With PBE, we obtain for LuTiSeO6 [P312] (at 12 GPa) (remark: doubtful: the average over energy may be far from the value at the Fermi level itself, and can even change the other way) a density of electronic states g(E) within roughly 0.2 eV on either side of the Fermi level of 0.462 states/eV per atom.

With LDA, we obtain for CoPtSi2 [P21] a density of electronic states g(E) within roughly 0.2 eV on either side of the Fermi level of 0.394 states/eV per atom.

Calculations on O3RuSr [I4/mcm] (-3% biaxial strain parallel to (001)) with LAK yield a density of electronic states g(E) within roughly 0.2 eV on either side of the Fermi level of 0.257 states/eV per atom, a DOS spin polarization near EF of -82.47 % and a largest atomic spin magnetic moment of 1.465 μB. As measured, unstrained O3RuSr (Pnma) has an ordered moment of 1.4 μB (for Ru, neutron powder diffraction).

Calculations on W2B [I4/mcm] with PBEsol yield a density of electronic states g(E) within roughly 0.2 eV on either side of the Fermi level of 0.564 states/eV per atom.

With r2SCAN, we obtain for ε-NNi3 a density of electronic states g(E) within roughly 0.2 eV on either side of the Fermi level of 0.572 states/eV per atom.

With r2SCAN, we obtain for GaSbTi6 [P-6m2] (at a pressure of 7.5 GPa) a density of electronic states g(E) within roughly 0.2 eV on either side of the Fermi level of 0.890 states/eV per atom.

Calculations on BiP3Se2Te4 [Imm2] (at a pressure of 2 GPa) with PBEsol yield a density of electronic states g(E) within roughly 0.2 eV on either side of the Fermi level of 0.521 states/eV per atom.

With PBEsol, we obtain for Co5Fe2Ni [P4/mmm] (+2% axial strain along [001] at fixed cross-section) a density of electronic states g(E) within roughly 0.2 eV on either side of the Fermi level of 1.129 states/eV per atom, a DOS spin polarization near EF of -65.62 %, a largest atomic spin magnetic moment of 2.409 μB, an E_strained − E_unstrained of 3.702 meV atom⁻¹ and a uniaxial normal stress (compression negative) of 5.839 GPa.

With PBEsol, we obtain for Co2NiSi6 [P-3m1] (at 12 GPa) a density of electronic states g(E) within roughly 0.2 eV on either side of the Fermi level of 0.206 states/eV per atom.

With PBE, we obtain for Ta2Co [I4/mcm] (-1% biaxial strain in the (001) plane) a density of electronic states g(E) within roughly 0.2 eV on either side of the Fermi level of 0.857 states/eV per atom, an E_strained − E_unstrained of 4.260 meV atom⁻¹ and a half-trace of the in-plane stress tensor (compression negative) of -4.324 GPa.

Calculations on Cr2HfN4Ti [P2/m] with PBEsol (remark: doubtful) yield a density of electronic states g(E) within roughly 0.2 eV on either side of the Fermi level of 0.254 states/eV per atom, a DOS spin polarization near EF of -63.08 % and a largest atomic spin magnetic moment of 2.522 μB.

Calculations on N2VW [P6_3/mmc] (uniaxially strained by +2.4% along [11-20]) with LAK yield a density of electronic states g(E) within roughly 0.2 eV on either side of the Fermi level of 0.264 states/eV per atom.

Calculations on N3NbZr2 [P-3m1] with PBE yield a density of electronic states g(E) within roughly 0.2 eV on either side of the Fermi level of 0.385 states/eV per atom.

With PBE, we obtain for NbW [Cmmm] a density of electronic states g(E) within roughly 0.2 eV on either side of the Fermi level of 0.660 states/eV per atom, a Fermi velocity averaged over the Fermi surface of 7.143 10⁵ m/s, a Voigt–Reuss–Hill shear modulus of 78.02 GPa and an isotropic Young's modulus in the Voigt–Reuss–Hill (VRH) scheme of 210.7 GPa.

With PBE+D3(BJ), we obtain for NbSe2 [P6_3/mmc] a density of electronic states g(E) within roughly 0.2 eV on either side of the Fermi level of 0.862 states/eV per atom.

Calculations on WSi2C3 [Imm2] with rSCAN yield a density of electronic states g(E) within roughly 0.2 eV on either side of the Fermi level of 0.410 states/eV per atom.

With PBEsol, we obtain for O2V [P4_2/mnm] (in the unit cell of SnO2) a density of electronic states g(E) within roughly 0.2 eV on either side of the Fermi level of 1.052 states/eV per atom, a DOS spin polarization near EF of 100 % and a largest atomic spin magnetic moment of 1.034 μB.

Calculations on HfS6TiZr [P3m1] with PBEsol yield a density of electronic states g(E) within roughly 0.2 eV on either side of the Fermi level of 0.355 states/eV per atom.

Calculations on Ag2NiSn [Pm] (+2.25% biaxial strain parallel to (001)) with PW91 yield a density of electronic states g(E) within roughly 0.2 eV on either side of the Fermi level of 0.478 states/eV per atom, an E_strained − E_unstrained of 5.861 meV atom⁻¹ and a half-trace of the in-plane stress tensor (compression negative) of 2.238 GPa.

Calculations on LiAg2Ga [Fm-3m] with r2SCAN yield a density of electronic states g(E) within roughly 0.2 eV on either side of the Fermi level of 0.260 states/eV per atom and a Fermi velocity averaged over the Fermi surface of 12.71 10⁵ m/s.

Calculations on CHf2N [R-3m] (+1% equibiaxial strain in (0001), other strain components zero) with LAK yield a density of electronic states g(E) within roughly 0.2 eV on either side of the Fermi level of 0.205 states/eV per atom and a Fermi velocity averaged over the Fermi surface of 9.635 10⁵ m/s.

Calculations on Ir4Li2ScTa [R-3m] with PBE yield a density of electronic states g(E) within roughly 0.2 eV on either side of the Fermi level of 0.446 states/eV per atom.

Calculations on Fe5Ti3 [Im-3m] (-3% biaxial strain parallel to (001)) with r2SCAN (remark: doubtful) yield a density of electronic states g(E) within roughly 0.2 eV on either side of the Fermi level of 0.513 states/eV per atom, a DOS spin polarization near EF of -15.15 % and a largest atomic spin magnetic moment of 2.642 μB.

Calculations on ordered PtSi0.25Ge0.75 [Pm] with PBE yield a density of electronic states g(E) within roughly 0.2 eV on either side of the Fermi level of 0.248 states/eV per atom.

With PBEsol, we obtain for CFeGaMn2 [P4/mmm] a density of electronic states g(E) within roughly 0.2 eV on either side of the Fermi level of 0.874 states/eV per atom, a DOS spin polarization near EF of -21.77 % and a largest atomic spin magnetic moment of 1.419 μB.

With PBEsol, we obtain for AlBi2O6Ti [Amm2] a density of electronic states g(E) within roughly 0.2 eV on either side of the Fermi level of 0.365 states/eV per atom, a DOS spin polarization near EF of 41.13 % and a largest atomic spin magnetic moment of 0.375 μB.

With PBE, we obtain for Ba2BiO6Ta [P4/mmm] (at a pressure of 3 GPa) a density of electronic states g(E) within roughly 0.2 eV on either side of the Fermi level of 0.092 states/eV per atom.

Calculations on AsFeTi [P-62m] with PBE yield a density of electronic states g(E) within roughly 0.2 eV on either side of the Fermi level of 0.622 states/eV per atom, a DOS spin polarization near EF of -23.24 % and a largest atomic spin magnetic moment of 1.409 μB.

Calculations on Al2As3N2P3 [R3m] (at a pressure of 2.5 GPa) with PBEsol yield a density of electronic states g(E) within roughly 0.2 eV on either side of the Fermi level of 0.178 states/eV per atom.

With PBEsol, we obtain for Cl6Cs2CuGa [Fm-3m] (remark: doubtful) a density of electronic states g(E) within roughly 0.2 eV on either side of the Fermi level of 0.100 states/eV per atom.

With r2SCAN, we obtain for MoN2Ti [P6_3/mmc] (-1% biaxial strain parallel to (0001)) a density of electronic states g(E) within roughly 0.2 eV on either side of the Fermi level of 0.570 states/eV per atom.

With PBEsol, we obtain for FePt2 [I4/mmm] a density of electronic states g(E) within roughly 0.2 eV on either side of the Fermi level of 0.722 states/eV per atom, a Fermi velocity averaged over the Fermi surface of 5.135 10⁵ m/s, a DOS spin polarization near EF of -28.66 % and a largest atomic spin magnetic moment of 3.011 μB.